According to r2SCAN+rVV10, the Ag_Pt defect (site 3 of 4) in ordered PtGe0.25Si0.75 (Pm, No. 6) (1 in 16) has an average DOS within approximately ±0.4 eV of the Fermi level of 0.252 states/eV per atom.
According to PBE, Au6Cu (R-3m) has an average DOS within approximately ±0.2 eV of the Fermi level of 0.301 states/eV per atom.
According to PBE, the S_N defect (site 3 of 8) in Zr3Ti4NbN8 (Pm, No. 6) (6.25% S) has an average DOS within approximately ±0.4 eV of the Fermi level of 0.393 states/eV per atom.
At the PBE+D3(BJ) level, a two-dimensional structure of NaSbSeTe (Pmn21, No. 31) (2 layers) shows a mean distance to the closest neighbouring atom of 2.763 Å, a geometric thickness (center to center of the outermost atoms) of 21.97 Å and an average interlayer distance d of 12.46 Å.
According to r2SCAN, the (10-10) surface of anti-CdI2-type Ti2O (P-3m1) (12.9 Å film) has an average DOS within approximately ±0.2 eV of the Fermi level of 0.990 states/eV per atom.
According to PBEsol, TiHfCN(110) (P4/mmm, No. 123) (9.0 Å film) (remark: doubtful: it includes the strain energy of another functional's geometry) has an E_surf of 1.54 J/m².
At the PET-OMat-S+D3(BJ) (machine-learned potential) level, HgTe (F-43m) shows a volume of 35.2 Å³/atom. Experiment gives it a volume of 33.85 Å³/atom (diffraction).
According to PBE, ordered Ga0.5Al0.5N (Pmn21, No. 31) has a calculated energy gap of 2.75 eV.
At the MACE-MPA-0+D3(BJ) (machine-learned potential) level, ordered Sn0.5Si0.5O2 (Cmmm, No. 65) shows a heat of formation of -2.29 eV/atom.
According to vdW-DF-C09, the Pb_Ga defect in ordered In0.75Ga0.25Se (Cm, No. 8) (under +1% of biaxial strain in the (10-10) plane, 1 in 4) (remark: doubtful: the moment doesn't fit the electron count, so bands are partly filled on this k-mesh) has a cell spin magnetic moment of 0.622 Bohr magnetons and a largest local spin magnetic moment μ_spin of 0.135 Bohr magnetons.
According to PBEsol, MnTiAsSb(11-20) (P3m1, No. 156) (5.6 Å film) has an electron work function of 4.22 eV.
At the PET-OMat-S (machine-learned potential) level, PtCu2Al2 (C2/m, No. 12) shows a lowest zone-centre optic mode frequency (negative when imaginary) of 96.98 cm-1.